DFT results

monoclinic Ba4Tl3InAs4 in Cm, monoclinic / HSE06 hybrid DFT / theoretical direct band gap: 1.346 eV / harmonic mean of the directional hole effective masses: 0.444 m_0
GaAlAsSb in R3m / r2SCAN meta-GGA / unit-cell edge length a: 4.186 Å / c lattice constant: 41.04 Å / density: 4.694 g/cm³ / average nearest-neighbour interatomic distance: 2.525 Å
monoclinic carborundum in C2/m, monoclinic / GGA-PBEsol (remark: without LO-TO splitting) / highest-frequency Γ mode without LO–TO splitting: 948 cm^-1; vs experiment: SiC (3-layer polytype, F-43m): highest zone-centre phonon = 795 cm⁻¹ (Raman)
triclinic AgCuCdGeSe3S in P1, triclinic / SOGGA / E_mix (ref. AgCuCdGeSe4 and AgCuCdGeS4, both I-4): 1.724 meV per atom
rhombohedral Pb7S2Se2Te3 in R-3m, rhombohedral / r2SCAN meta-GGA / harmonic mean of the directional hole effective masses: 0.151 m_0
cubic RbLuRuH6 in F-43m, cubic / HSEsol+SOC / theoretical energy gap: 3.32 eV
orthorhombic TiNbMnRu in Cmm2, orthorhombic / HSE06 hybrid DFT / D(E) averaged from about 0.4 eV below to about 0.4 eV above EF: 0.215 states/eV per atom
rhombohedral AuIrTe2 in R-3m, rhombohedral / r2SCAN meta-GGA (remark: doubtful: two programs disagree under PBEsol) / heat of formation: -0.21 eV per atom
tetragonal Sc3PdNi2 in P4/mmm, tetragonal / GGA-PBEsol / D(E) averaged from about 0.2 eV below to about 0.2 eV above EF: 0.607 states/eV per atom / Voigt–Reuss–Hill shear modulus: 44.10 GPa / Young's modulus (Voigt–Reuss–Hill average): 118.0 GPa / stiffness matrix element C11: 168.6 GPa / stiffness matrix element C12: 91.00 GPa / stiffness matrix element C13: 100.7 GPa
Y2ZrN3 in I4/mmm / r2SCAN meta-GGA / D(E) averaged from about 0.2 eV below to about 0.2 eV above EF: 0.183 states/eV per atom
tetragonal hafnium titanate in I41md, tetragonal, +3.6% axial strain along [001] at fixed cross-section / DD-PBE0+SOC / theoretical energy gap: 3.93 eV; vs experiment: HfTiO4 (orthorhombic, Pbcn): optical gap = 3.42 eV (nanostructure, nanocrystalline sputtered film, allowed indirect transition, optical transmission)
orthorhombic SnHfO4 in Pmmm, orthorhombic / HISS / atomic volume: 12.1 Å³/atom
orthorhombic SrSeS in Cmcm, orthorhombic / rev-vdW-DF2 / harmonic mean of the directional hole effective masses: 0.572 m_0
SrCu2SiS4 in I-42m / SOGGA / electron effective mass m*: 0.25 m_0
cubic ZrAgCu4 in F-43m, cubic / r2SCAN meta-GGA / heat of formation: -0.16 eV per atom
tetragonal vanadium digermanide in I4/mmm, tetragonal / DFT-LDA / atomic volume: 13.9 Å³/atom
VFe3 in I4/mmm / r²SCAN+SOC (remark: doubtful) / theoretical energy gap: 0.00 eV
orthorhombic CuIr3 in Cmmm, orthorhombic, +2.4% axial strain along [100] at fixed cross-section / GGA-PBEsol / D(E) averaged from about 0.2 eV below to about 0.2 eV above EF: 1.580 states/eV per atom / average vF: 3.037 10⁵ m/s / E_strained − E_unstrained: 11.78 meV per atom / uniaxial tensile stress (negative in compression): 11.06 GPa
tetragonal AuInSn in P42/mmc, tetragonal / r2SCAN meta-GGA / basal-plane ρe-ph at 300 K: 12.99 micro-ohm cm / phonon-limited resistivity along the c axis at 300 K: 14.42 micro-ohm cm / electron-phonon coupling constant λ: 0.492 / mean free path le of conduction electrons at 300 K: 10.28 nm
orthorhombic Ta2SiC in Immm, orthorhombic / RPA@r²SCAN / heat of formation: -0.19 eV per atom
BaSeBr in Immm, on the lattice of BaSBr / HSE03 / theoretical energy gap: 2.38 eV
monoclinic Rb2AcYTe4 in P2/m, monoclinic / rMGGAC / theoretical energy gap: 2.28 eV
tetragonal Na2HgSiSe4 in I-42m, tetragonal / GGA-PBEsol / electron effective mass m*: 0.17 m_0
Fe3Ge in Pm-3m, +0.8% biaxial strain in the (001) plane / LDA+SOC / D(E) averaged from about 0.2 eV below to about 0.2 eV above EF: 0.952 states/eV per atom / max. atomic spin moment ms: 2.147 μB / largest orbital moment magnitude on any atom: 0.066 μB; vs experiment: unstrained Fe3Ge (Pm-3m): ordered moment = 2.2 μB (for Fe, by magnetisation measurements)
trigonal Pb3Sn3S2Se4 in P-3m1, trigonal, +2.25% uniaxial deformation along [1-100] / r2SCAN meta-GGA / average Poisson strain: -0.675 %
tetragonal TaAg2Cu3 in P4mm, tetragonal, pressurized to 4 GPa / r²SCAN+D3(BJ)-ATM / D(E) averaged from about 0.2 eV below to about 0.2 eV above EF: 0.482 states/eV per atom
Sc2Se3 in C2/m / DFT-LDA / atomic volume: 22.5 Å³/atom
rhombohedral GaScSeTe2 in R-3m, rhombohedral / optPBE-vdW / heat of formation: -0.78 eV per atom
tetragonal HfPdZn2 in P4/mmm, tetragonal / r2SCAN meta-GGA / ρ0λ along c: 20.51 10⁻¹⁶ Ω m²
trigonal LiHgSBr in P3m1, trigonal / GGA-PBEsol / minimum optical phonon frequency ω_min at the Γ point (imaginary modes negative): 36.91 cm^-1
tetragonal Sc3RuAg2 in P4/mmm, tetragonal / r²SCAN+rVV10 / D(E) averaged from about 0.4 eV below to about 0.4 eV above EF: 0.648 states/eV per atom
cubic Li3TaTe4 in P-43m, cubic / GGA-PBEsol / electron effective mass m*: 1.23 m_0